Simulation summary

We ran r2SCAN on tetragonal intermetallic Li2Sn5 in P4/mbm and found that its V/N is 23.5 Å³ per atom. As measured, it has a volume of 23.56 Å³/atom (diffraction).
When orthorhombic intermetallic BaRhGa4 in Pmma is calculated with r2SCAN, the number of electrons in occupied 5p states per Ba atom is 5.9, the occupied Ba 5p band centre relative to EF is -13.63 eV, the number of electrons in occupied 4d states per Rh atom is 8.4, the occupied Rh 4d band centre relative to EF is -2.94 eV, the number of electrons in occupied 4s states per Ga atom is 1.2 and the occupied Ga 4s band centre relative to EF is -6.07 eV.
When orthorhombic C13H12ClCuN9S in Cmc2_1 is calculated with r²SCAN+rVV10, the E_VBM − E_VBM(opposite spin) is 0.10 eV and the width of the fully spin-polarized energy window above the CBM is 1.48 eV.
When monoclinic potassium tantalum sulfide KTaS4 in C2/c is calculated with r²SCAN + spin-orbit coupling, the VB spin splitting is 0.00 meV, the valence-band spin-splitting coefficient α is 0.00 eV Å, the conduction-band spin splitting is 0.00 meV and the conduction band spin splitting parameter αc is 0.00 eV Å.